Computed values

DFT (LDA) gives MgCa2F6 (P-31m) (+3% uniaxial strain along [0001]) a strain energy of 1.427 meV atom⁻¹ and an axial stress under uniaxial loading (tensile positive) of 1.528 GPa.
DFT-PBEsol gives RbScO2 (P63/mmc, hexagonal) (at 3 GPa) (remark: without LO-TO splitting) a maximum zone-center phonon frequency (no LO-TO splitting) of 598 1/cm.
GAM gives Li3AsO4 (I-42m, tetragonal) an atomic volume of 11.0 A^3/atom.
DFT-PBEsol predicts that Cu3Sn4 (C2/m, monoclinic) (+2.25% shear strain between [100] and [010]) has a softest optical mode frequency at q = 0 (negative if unstable) of 67.44 1/cm.
DFT (LDA) gives InAl3P2Sb2 (P-4m2, tetragonal) a second-order elastic constant C13 of 50.18 GPa, a second-order elastic constant C33 of 95.74 GPa, a second-order elastic constant C44 of 43.67 GPa, a Hill-averaged Poisson ratio of 0.278, a Vickers hardness H_V from an empirical formula of 5.172 GPa and a speed of sound (longitudinal, polycrystalline) of 5.227 km s⁻¹.
DFT (LDA) predicts that cubic perovskite SrSiO3 (-2.4% uniaxial strain along [110], other dimensions held) has a strain energy of 9.185 meV atom⁻¹ and an axial stress under uniaxial loading (tensile positive) of -13.14 GPa.
r2SCAN+D3(BJ)-ATM gives BeInAlTeSe3 (P1) an atomic volume of 25.6 A^3/atom.
DFT-r2SCAN gives K2GeSeTe (P21/m) a m_h* (harmonic average over directions) of 0.487 m0 and a largest normal-mode wavenumber at the simulation cell's Brillouin-zone center of 259.6 1/cm.
DFT-r2SCAN predicts that Cu2CdSnTe4 (I-42m, tetragonal) has an a-axis lattice constant of 6.254 Å, a lattice constant c of 12.37 Å, a density of 5.961 g/cc and a mean nearest-neighbour distance of 2.644 Å. Experimentally, it has a = 6.198, c = 12.256 Å (tetragonal) and a density of 6.127 g/cm³ (stannite, 300 K, X-ray).
DFT-HSE06 predicts that Ti3RhAl3Sn2 (P-62m, hexagonal) has a N(E) within ~0.2 eV of E_F of 0.827 states/eV per atom.
N12 predicts that D022 VNi3 (I4/mmm, tetragonal) has an atomic volume of 10.8 A^3/atom. Measurements on VNi3 (I4/mmm) find a volume of 11.31 Å³/atom (diffraction).
BEEF-vdW predicts that L12 Pt3Ti has a mean Fermi speed of 2.203 10⁵ m/s.
DFT-r2SCAN gives Sr2CdO3 (Imm2) (+0.8% biaxial strain in the (001) plane) an atomic volume of 16.0 A^3/atom.
v2-sregTM predicts that SrMgZnIn2 (I-4m2, tetragonal) has a N(E) within ~0.2 eV of E_F of 0.448 states/eV per atom.
SCAN gives Pt6AuBi (Fm-3m, cubic) a N(E) within ~0.2 eV of E_F of 0.793 states/eV per atom.
EAM (force field) predicts that AgTi4 (I4/mmm, tetragonal) (+1.5% shear strain between [100] and [001]) (remark: without LO-TO splitting) has a maximum zone-center phonon frequency (no LO-TO splitting) of 271 1/cm.